When SbVSe4 [P-6m2] (-0.5% uniaxial strain along [11-20]) is calculated with PBE+D3(BJ), the volume per atom is 22.2 Å3/atom.
When AlBAs2 [P-4m2] is calculated with PBE, the volume per atom is 18.5 Å3/atom.
Measurements on unstrained ScAlO3 (Pnma) find a volume of 9.30 Å³/atom (diffraction). When ScAlO3 [C2/m] (+3% biaxial strain in the (001) plane) is calculated with rigid-ion Morse (force field), the volume per atom is 11.3 Å3/atom.
We ran PBE on Cr2PtBC [Cmcm] and found that its volume per atom is 10.1 Å3/atom.
When unstrained Cr2O3 (R-3c) is measured, the volume is 9.64 Å³/atom (298 K, diffraction). We ran rigid-ion Morse (force field) on Cr2O3 [R-3c] (+0.75% uniaxial strain along [11-20]) and found that its volume per atom is 9.8 Å3/atom.
We ran RPBE on CuPb4Se4S4 [R3m] and found that its volume per atom is 30.0 Å3/atom.
In experiments on unstrained InSb (F-43m), the volume is 33.98 Å³/atom (diffraction). When InSb-I (-1.2% uniaxial strain along [111]) is calculated with PET-MAD-S 1.6 (machine-learned potential), the volume per atom is 34.8 Å3/atom.
We ran r2SCAN+rVV10 on Pb3ZnO4 [P4/mmm] and found that its volume per atom is 17.0 Å3/atom.
We ran PBE on TiSiC2 [P3m1] and found that its volume per atom is 11.8 Å3/atom.
We ran PET-OMAD-S (machine-learned potential) on NbWCN [P3m1] (-1.2% biaxial strain in the (0001) plane) and found that its volume per atom is 10.5 Å3/atom.
We ran PET-OMat-S (machine-learned potential) on ZnFe2S4 [Fd-3m] and found that its volume per atom is 16.1 Å3/atom.
When Co2HfSi2 [I4/mmm] (+0.8% biaxial strain in the (001) plane) is calculated with PBE, the volume per atom is 13.5 Å3/atom.